Simulation summary

tetragonal ordered CdS0.5Se0.5 [#141], (001) biaxial strain, ε∥ = +1.5%, ε⊥ = 0
functional: DFT (r2SCAN)
strain energy Es: 5.029 meV per atom
average in-plane stress (σxx + σyy)/2 (tensile > 0): 2.372 GPa

tetragonal Lu3Zn2Ga [#123], in the Y3Zn2Ga lattice
functional: r2SCAN+D3(BJ)-ATM
N(E) within ~0.2 eV of EF: 0.626 states/eV per atom

Ca3Al2Se6 [R3]
functional: hybrid DFT (HSE06)
maximum zone-centre vibrational frequency of the computational cell: 412.8 cm^-1

TaVMoP3 [Cm]
functional: PET-MAD-S 1.6 (machine-learned potential)
lowest optical-branch frequency at the BZ center (negative for an imaginary mode): 141.6 cm^-1

tetragonal La3FeSb [#99]
functional: SCAN
volume: 28.3 Å^3/atom

cubic Ca2LaFeO6 [#225]
functional: r2SCANh
remark: not the ground state
total magnetic moment per atom: 0.30 Bohr magnetons per atom

orthorhombic Hf2N2Se [#71]
functional: DFT (LDA)
remark: without LO-TO splitting
highest phonon wavenumber at q = 0 (without LO–TO splitting): 683 cm^-1

tetragonal ordered PbSe0.5S0.5 [#99]
functional: r2SCAN+rVV10
D_calc: 7.877 g/cm3
average nearest-neighbor distance: 2.952 Å
lattice parameter a: 4.270 Å
c: 6.077 Å
average nearest-neighbor distance at the 3-coordinate Pb site: 2.997 Å

monoclinic PdTe5 [#10], under +3.6% shear between [100] and [010]
functional: BEEF-vdW
N(E) within ~0.2 eV of EF: 0.430 states/eV per atom
strain energy Es: 2.124 meV per atom
τ_shear: 0.656 GPa

BaTiS3 [R-3c]
functional: hybrid DFT (HSE06)
theoretical min. direct gap: 0.711 eV
experiment: BaTiS3 (quasi-1D hexagonal, P63cm): band gap = 0.35 eV (polarised infrared transmission)

orthorhombic TiRh5 [#65]
functional: PET-MAD-S 1.6 (machine-learned potential)
volume: 14.0 Å^3/atom

cubic MnV4W [#216]
functional: hybrid DFT (HSE06)
ΔEf: 0.12 eV atom⁻¹